rev-vdW-DF2 run on Ge₂BiSbTe₅ (space group R3m), ε_biax = -0.8% in the (0001) plane finished: length of lattice vector a = 4.225 Å, c-axis length = 54.01 Å, density ρ = 6.646 g cm⁻³, mean distance to the closest neighbouring atom = 2.964 Å, minimum distance from Bi to its nearest neighbors = 3.078 Å, longest Bi–neighbour distance in the first coordination sphere = 3.206 Å
PBEsol run on Fe₂OS (space group P-6m2), under 10 GPa pressure finished: length of lattice vector a = 2.910 Å, c-axis length = 5.287 Å, density ρ = 6.841 g cm⁻³, mean distance to the closest neighbouring atom = 2.128 Å, mean distance between the iron site and the 6 closest atoms = 2.138 Å
PBE run on Na₃ScI₆ (space group Fm-3m), under 6 GPa pressure finished: length of lattice vector a = 11.03 Å, density ρ = 4.333 g cm⁻³, mean distance to the closest neighbouring atom = 2.973 Å, minimum distance from Na to its nearest neighbors = 2.779 Å, longest Na–neighbour distance in the first coordination sphere = 3.900 Å, (V − V0)/V0 = -21.07 %
PBE run on HfWS₅ (space group Pmn2₁), under 2.5 GPa pressure finished: length of lattice vector a = 4.615 Å, b-axis length = 4.843 Å, c-axis length = 15.95 Å, density ρ = 4.869 g cm⁻³, mean distance to the closest neighbouring atom = 2.309 Å, average distance from the S site to its first coordination shell = 2.389 Å
PBE run on MgCo₅O₆ (space group P3m1), under 8 GPa pressure finished: length of lattice vector a = 3.168 Å, c-axis length = 15.41 Å, density ρ = 5.146 g cm⁻³, mean distance to the closest neighbouring atom = 1.930 Å, mean distance between the magnesium site and the 4 closest atoms = 1.929 Å
PBE+U run on EuTiGe₃O₉ (space group P-6c2) finished: length of lattice vector a = 6.757 Å, c-axis length = 10.36 Å
PBE run on In₃Ga₃AlSb₇ (space group R3m), -1% strain applied along the [0001] axis finished: length of lattice vector a = 4.536 Å, c-axis length = 76.90 Å, density ρ = 5.210 g cm⁻³, mean distance to the closest neighbouring atom = 2.722 Å, minimum distance from Ga to its nearest neighbors = 2.676 Å, longest Ga–neighbour distance in the first coordination sphere = 2.745 Å
PBE run on rhombohedral elemental antimony finished: length of lattice vector a = 4.368 Å, c-axis length = 11.45 Å, density ρ = 6.411 g cm⁻³, mean distance to the closest neighbouring atom = 2.945 Å; vs expt.: a = 4.307, c = 11.273 Å (trigonal), density = 6.68 g/cm³ (grey, 293 K)
PBEsol run on α-quartz SiO2 (space group P3221), -1% uniaxial strain along [0001] finished: length of lattice vector a = 4.965 Å, c-axis length = 5.398 Å, density ρ = 2.598 g cm⁻³, mean distance to the closest neighbouring atom = 1.621 Å, minimum distance from O to its nearest neighbors = 1.621 Å, longest O–neighbour distance in the first coordination sphere = 1.624 Å; vs expt.: unstrained SiO2 (quartz, P3121): a = 4.913, c = 5.405 Å (298 K); unstrained SiO2 (α-quartz (low quartz), P3121): density = 2.65 g/cm³
PBEsol run on TiTa₂Si₆ (space group C222), +0.8% strain applied along the [100] axis finished: length of lattice vector a = 4.766 Å, b-axis length = 8.209 Å, c-axis length = 6.548 Å, density ρ = 7.497 g cm⁻³, mean distance to the closest neighbouring atom = 2.555 Å, minimum distance from Ta to its nearest neighbors = 2.603 Å
PBE run on HfZrCN (space group P-6m2), ε_biax = -1% in the (0001) plane finished: length of lattice vector a = 3.190 Å, c-axis length = 11.08 Å, density ρ = 10.05 g cm⁻³, mean distance to the closest neighbouring atom = 2.278 Å, minimum distance from C to its nearest neighbors = 2.256 Å, longest C–neighbour distance in the first coordination sphere = 2.331 Å
r2SCAN run on NaSb (space group P2₁/c), ε_biax = -0.8% in the (100) plane finished: length of lattice vector a = 6.806 Å, b-axis length = 6.285 Å, c-axis length = 12.38 Å, density ρ = 4.075 g cm⁻³, mean distance to the closest neighbouring atom = 3.039 Å, minimum distance from Na to its nearest neighbors = 3.218 Å; vs expt.: NaSb (P21/c): a = 6.8, b = 6.34, c = 12.48 Å (experimental cell quoted from Crystal Structures 1, on the paper's own axes); unstrained NaSb (P21/c): density = 4.03 g/cm³ (X-ray)
PBE run on CaMgCuS3 (space group P-6), +2% uniaxial strain along [0001] finished: length of lattice vector a = 6.307 Å, c-axis length = 3.712 Å, density ρ = 2.910 g cm⁻³, mean distance to the closest neighbouring atom = 2.404 Å, minimum distance from Cu to its nearest neighbors = 2.224 Å, longest Cu–neighbour distance in the first coordination sphere = 2.224 Å
PBE+U run on MnFeV₄O₁₂ (space group C2) finished: length of lattice vector a = 10.29 Å, b-axis length = 9.258 Å, c-axis length = 5.952 Å, β angle of the conventional unit cell = 110.7 deg
r2SCAN run on LaBiAl₂O₆ (space group I-42m), ε_biax = +3.6% in the (001) plane finished: length of lattice vector a = 5.517 Å, c-axis length = 7.408 Å, density ρ = 7.333 g cm⁻³, mean distance to the closest neighbouring atom = 2.027 Å, minimum distance from O to its nearest neighbors = 1.852 Å, longest O–neighbour distance in the first coordination sphere = 1.973 Å
PBE+U run on K₃CrV₂O₈ (space group P-3m1) finished: length of lattice vector a = 5.728 Å, c-axis length = 7.543 Å
PBEsol run on Ni₃Cu₃Sn₂ (space group R3m), under 5 GPa pressure finished: length of lattice vector a = 4.153 Å, c-axis length = 20.40 Å, density ρ = 9.875 g cm⁻³, mean distance to the closest neighbouring atom = 2.533 Å, minimum distance from Ni to its nearest neighbors = 2.526 Å, longest Ni–neighbour distance in the first coordination sphere = 2.571 Å
r2SCAN run on thortveitite-type magnesium diarsenate finished: length of lattice vector a = 6.530 Å, b-axis length = 8.537 Å, c-axis length = 4.783 Å, density ρ = 3.971 g cm⁻³, mean distance to the closest neighbouring atom = 1.752 Å, β angle of the conventional unit cell = 103.2 deg; vs expt.: a = 6.567, b = 8.524, c = 4.739 Å (X-ray diffraction, on the paper's own axes), density = 4.004 g/cm³ (thortveitite type, X-ray density)
PBE run on Mo₃RuNi₂Si₃ (space group P3m1), ε_biax = +0.5% in the (0001) plane finished: length of lattice vector a = 3.975 Å, c-axis length = 10.06 Å, density ρ = 7.123 g cm⁻³, mean distance to the closest neighbouring atom = 2.408 Å, minimum distance from Ru to its nearest neighbors = 2.438 Å, longest Ru–neighbour distance in the first coordination sphere = 2.563 Å
PBEsol run on ordered Sc₀.₅In₀.₁₂₅Al₀.₂₅Ga₀.₁₂₅N (space group P2/m), -1% strain applied along the [010] axis finished: length of lattice vector a = 5.394 Å, b-axis length = 3.054 Å, c-axis length = 10.28 Å, density ρ = 5.277 g cm⁻³, mean distance to the closest neighbouring atom = 2.140 Å, minimum distance from N to its nearest neighbors = 2.062 Å
PBEsol run on Nd2V2O7 (space group Fd-3m) finished: length of lattice vector a = 10.10 Å, density ρ = 6.469 g cm⁻³, mean distance to the closest neighbouring atom = 2.003 Å
PBE run on ScBi₂FeO₆ (space group R3), ε_biax = -1% in the (0001) plane finished: length of lattice vector a = 5.659 Å, c-axis length = 14.50 Å, density ρ = 7.615 g cm⁻³, mean distance to the closest neighbouring atom = 2.068 Å, minimum distance from Fe to its nearest neighbors = 1.974 Å, longest Fe–neighbour distance in the first coordination sphere = 2.185 Å
PBE+D3(BJ) run on palladium disulfide (PdS₂) (space group Pbca), -1% strain applied along the [001] axis finished: length of lattice vector a = 5.531 Å, b-axis length = 5.593 Å, c-axis length = 7.009 Å, density ρ = 5.225 g cm⁻³, longest S–neighbour distance in the first coordination sphere = 2.348 Å; vs expt.: PdS2 (Pbca): a = 5.46, b = 5.541, c = 7.531 Å (powder, on the paper's own axes); unstrained PdS2 (orthorhombic, Pbca): density = 4.71 g/cm³
rev-vdW-DF2 run on GeBiSbTe₄ (space group R3m), ε_biax = +2% in the (0001) plane finished: length of lattice vector a = 4.401 Å, c-axis length = 40.66 Å, density ρ = 6.674 g cm⁻³, mean distance to the closest neighbouring atom = 3.031 Å, minimum distance from Sb to its nearest neighbors = 3.052 Å, longest Sb–neighbour distance in the first coordination sphere = 3.180 Å